[HSE06] HoTlSe2 in R-3m: magnetic moment per atom = 1.0 μ_B/atom
[r2SCAN] TiAlN in I-4m2, (100)-oriented surface, t_film = 6.2 Å: specific surface energy = 1.1 J/m2
[r2SCAN] MgMnAu2 in P4/mmm, Ag atom occupying a Mg lattice site (AgMg), 1 in every 8 substituted: electronic density of states near the Fermi level (within about 0.4 eV) = 0.337 states/eV per atom, spin polarisation in the vicinity of the Fermi level = -21.48 %, net magnetic moment of the simulation cell (spin only) = 34.86 μB, largest on-site spin moment = 4.321 μB
[PET-OMat-S (machine-learned potential)] MgTiNi in P4/nmm: elastic stiffness coefficient c44 = 50.61 GPa, polycrystalline Poisson's ratio ν (Hill average) = 0.257, polycrystalline P-wave velocity = 5.274 km s⁻¹, transverse elastic wave velocity in the polycrystal = 3.016 km s⁻¹, Debye temperature from elastic wave velocities = 397.1 K
[BEEF-vdW] MgScCu4 in F-43m, neutral Mg-site vacancy (VMg), calculated in a cell of 48 atoms: electronic density of states near the Fermi level (within about 0.4 eV) = 0.528 states/eV per atom
[r2SCAN] MnGaAl in Amm2: unit cell dimension a = 4.305 Å, cell parameter along the b axis = 5.259 Å, c lattice constant = 8.606 Å
[optB88-vdW] TaNbW14 in Cmmm: electronic density of states near the Fermi level (within about 0.4 eV) = 0.435 states/eV per atom
[r2SCAN] Ag2V3S6Se in P-62m: unit cell dimension a = 5.518 Å, c lattice constant = 7.846 Å, ρ_calc = 5.136 g/cm³, mean nearest-neighbour distance = 2.373 Å, shortest interatomic distance = 2.336 Å
[r2SCAN+SOC] La2O in P4/mmm, (110) surface, 10.2 Å film: electronic density of states near the Fermi level (within about 0.2 eV) = 0.965 states/eV per atom
[PBEsol] CsMgI3 in P6_3/mmc: formation enthalpy = -1.5 eV/atom
[HSE06+D3] TiBrCl in Cm: ΔH_mix relative to TiCl2 (R3m) and TiBr2 (R3m) = 6.824 meV per atom
[PBEsol] Zr3Nb2CN4 in Cm, W substituting for Nb (next to 3 C and 3 N), 1 in 6 (remark: doubtful: the cell isn't fully relaxed): substitutional energy = 1.7 eV
[r2SCAN+rVV10] CrMo3C2N2 in P3m1, (11-20)-oriented surface, t_film = 4.2 Å: work function = 4.2 eV
[HSE06] ScRh2CoC in P4/mmm, Fe atom occupying a Co lattice site (FeCo), 1 in every 6 substituted: electronic density of states near the Fermi level (within about 0.4 eV) = 0.254 states/eV per atom, spin polarisation in the vicinity of the Fermi level = -28.32 %, net magnetic moment of the simulation cell (spin only) = 5.303 μB, largest on-site spin moment = 2.316 μB
[MACE-MPA-0 (machine-learned potential)] BaIn2O4 in R-3m: cell volume per atom = 18 Å³/atom [experiment: BaIn2O4 (P21/c): volume 14.68 Å³/atom (diffraction)]
[r2SCAN] Ba6RuOsN6O in R3 (remark: doubtful: the cells may be in different spin or electronic states, so their differences needn't come from the stated change): electronic density of states near the Fermi level (within about 0.4 eV) = 0.307 states/eV per atom, spin polarisation in the vicinity of the Fermi level = 79.66 %